- GdB6 (Pm-3m): r2SCAN+D4 lattice constant a 4.088 Å; vs observed: a = 4.13 Å (CaB6 type (D21))
- BiPS4 (Ibca): DFT (r2SCAN) lattice constant a 11.213 Å, lattice constant b 10.667 Å, lattice constant c 19.831 Å; vs observed: a = 10.601, b = 11.112, c = 19.661 Å (diffraction, on the paper's own axes)
- half-Heusler HfNiSn (F4̄3m, #216): HSEsol lattice constant a 6.020 Å; vs observed: a = 6.084 Å (diffraction)
- TbB₂ (P6/mmm, #191): optB88-vdW lattice constant a 3.300 Å, lattice constant c 3.912 Å; vs observed: a = 3.28, c = 3.86 Å (hexagonal)
- cubic La₂O₃: revTPSS lattice constant a 11.367 Å; vs observed: a = 11.327 Å (cubic)
- Eu₉MgB₂₀O₄₁S₂ (P6₃/m, #176): revPBE+D3 lattice constant a 8.296 Å, lattice constant c 25.109 Å
- alpha-Zn3P2 (P42/nmc): HSEsol lattice constant a 8.005 Å, lattice constant c 11.275 Å; vs observed: a = 8.097, c = 11.45 Å (tetragonal)
- Zr₂Co (I4/mcm, #140): r2SCAN+rVV10 lattice constant a 6.299 Å, lattice constant c 5.568 Å; vs observed: a = 6.367, c = 5.513 Å (CuAl2 type)
- α-SbO₂: optB86b-vdW lattice constant a 5.495 Å, lattice constant b 4.861 Å, lattice constant c 11.863 Å; vs observed: a = 5.444, b = 4.809, c = 11.769 Å (cervantite (orthorhombic), 300 K, powder XRD full-profile refinement, on the paper's own axes)
- fergusonite LaNbO₄: DFT (r2SCAN) lattice constant a 7.401 Å, lattice constant b 11.563 Å, lattice constant c 5.241 Å, cell angle β 131.53 degrees; vs observed: a = 7.358, b = 11.538, c = 5.213 Å (single crystal, single-crystal X-ray diffraction, on the paper's own axes)
- TlAsSe₂ (P2₁/c, #14): r2SCAN+rVV10 lattice constant a 6.258 Å, lattice constant b 23.682 Å, lattice constant c 12.416 Å, cell angle β 107.32 degrees
- USi₃ (Pm3̄m, #221): LAK lattice constant a 4.048 Å; vs observed: a = 4.04 Å (AuCu3 type, given as U-U distance)
- perovskite KMgF₃: r2SCANh lattice constant a 3.971 Å; vs observed: a = 3.97 Å (cubic perovskite)
- chalcopyrite CuInS₂ (I4̄2d, #122): B3LYP lattice constant a 5.647 Å, lattice constant c 11.360 Å; vs observed: a = 5.52, c = 11.06 Å (chalcopyrite)
- jeppeite (K₂Ti₆O₁₃): DFT (PBEsol) lattice constant a 15.566 Å, lattice constant b 3.780 Å, lattice constant c 9.106 Å, cell angle β 99.77 degrees
- InSb₂Se₄Br (C2/m, #12): PBE0 lattice constant a 21.501 Å, lattice constant b 4.004 Å, lattice constant c 12.511 Å, cell angle β 120.38 degrees; vs observed: a = 20.772, b = 4.002, c = 11.939 Å (293 K, X-ray diffraction, on the paper's own axes)